Crystal	Symmetry	experiment	Method	Atomic volume [Å³ per atom]
ScNi intermetallic	Pm-3m, no. 221	volume 15.94 Å³/atom (diffraction)	r²SCAN0	15.5
delta′-LiAl3	Pm-3m, no. 221	-	HSE06+D3	15.3
orthorhombic perovskite samarium orthoferrite	-	volume 11.64 Å³/atom (296 K, diffraction)	HSEsol	11.3
monoclinic potassium chlorate	-	volume 17.05 Å³/atom (diffraction)	r²SCAN0	16.8
V4O7	P-1	volume 9.82 Å³/atom (diffraction)	PBE+U	10.5
hexagonal vanadium disilicide	-	volume 12.82 Å³/atom (diffraction)	rVV10	12.9
neodymium orthoferrite perovskite	-	volume 11.82 Å³/atom (293 K, diffraction)	AM05	11.7
α-cadmium arsenide	I41/acd, no. 142	volume 25.36 Å³/atom (100 K, diffraction)	revPBE	27.7